Within AM05, LiNbO3 (P4mm) is found to have a mean atomic volume of 12.6 Å3/atom. Experimentally, LiNbO3 (R3c) has a volume of 10.55 Å³/atom (diffraction).

Within PBE, Hf₃CN₂ (P6₃22) ((0001) plane strained biaxially by +0.8%) is found to have an electronic density of states near the Fermi level (within about 0.4 eV) of 0.278 states/eV per atom.

Within PBE, t-selenium (remark: doubtful: it relaxed to a cell whose proportions differ from the given one's by over 8%) is found to have an elastic constant C33 of 70.29 GPa, an elastic constant C44 of 11.84 GPa, a Voigt-Reuss-Hill Poisson ratio ν_VRH of 0.224, a speed of sound (longitudinal, polycrystalline) of 2.019 km s⁻¹, a polycrystalline transverse sound velocity of 1.204 km s⁻¹ and an elastic Debye temperature θ_D of 128.2 K. Experimentally, Se (P3221) has a C33 of 74.1 GPa (hexagonal, single crystal, 300 K), a C44 of 18.3 GPa (at room temperature, on a single crystal), a Poisson's ratio of 0.27 (from measured elastic constants, ultrasonic), a longitudinal speed of sound of 3350 m/s, or 3.35 km/s (293 K) and a Debye temperature of 152.5 K (trigonal, single crystal, calorimetric). Experimentally, Se (amorphous) has a transverse speed of sound of 0.96 km/s (290 K).

ordered Cd₁.₅Zn₁.₅As₂ (P-42m) was studied in PET-OMat-S (machine-learned potential), where its mean atomic volume equals 24.2 Å3/atom.

InP (indium phosphide) (+2.4% [110]/[001] shear strain) was studied in PBEsol, where its lowest optical phonon frequency at Γ (imaginary shown as negative) equals 296.5 cm-1.

Within PBEsol, Ba3SrTi2O8 (Amm2) is found to have a mean atomic volume of 14.6 Å3/atom.

Within GFN1-xTB (tight binding), ordered Si₀.₅Sn₀.₅ (R-3m) is found to have a compression modulus of 53 GPa.

Within PBE+U, cubic STO (Pm-3m) (under uniaxial strain of -1.6% in the [111] direction) is found to have a ΔE vs. the undeformed cell of 2.934 meV atom⁻¹ and a uniaxial tensile stress (negative in compression) of -4.681 GPa.

SnPb (R-3m) ((10-10) plane strained biaxially by +1.5%) was studied in PBEsol (remark: doubtful), where its ΔE vs. the undeformed cell equals 0.636 meV atom⁻¹.

Within PBEsol, ordered W₀.₅Mo₀.₅Ni (Pmm2) ((100) plane strained biaxially by -0.8%) is found to have a mean atomic volume of 12.7 Å3/atom.

ordered Si₂.₅Ge₀.₅C₂ (Imm2) ((001) plane strained biaxially by -2.25%) was studied in PET-OMat-S (machine-learned potential), where its ΔE vs. the undeformed cell equals 12.34 meV atom⁻¹ and its half-trace of the in-plane stress tensor (compression negative) equals -7.571 GPa.

SnPtMgLi (F-43m) was studied in vdW-DF-cx, where its elastic constant C44 equals 69.85 GPa, its Voigt-Reuss-Hill Poisson ratio ν_VRH equals 0.293, its speed of sound (longitudinal, polycrystalline) equals 4.150 km s⁻¹, its polycrystalline transverse sound velocity equals 2.245 km s⁻¹ and its elastic Debye temperature θ_D equals 289.8 K.

Within LDA, cubic perovskite rubidium magnesium fluoride (Pm-3m) (remark: without LO-TO splitting) is found to have a highest optical phonon frequency at Γ of 454 cm-1.

SnZrPb₂O₆ (P4mm) was studied in r2SCAN, where its CBM effective mass equals 0.38 m₀.

gamma-calcium sulfate (P6₂22) was studied in PBEsol, where its heat of formation equals -2.32 eV/atom. In experiments on it, the formation enthalpy is -2.4619 eV/atom (α, soluble).

Within PBEsol, Co₄ZrY (F-43m) (15 GPa) is found to have an electronic density of states near the Fermi level (within about 0.2 eV) of 0.988 states/eV per atom.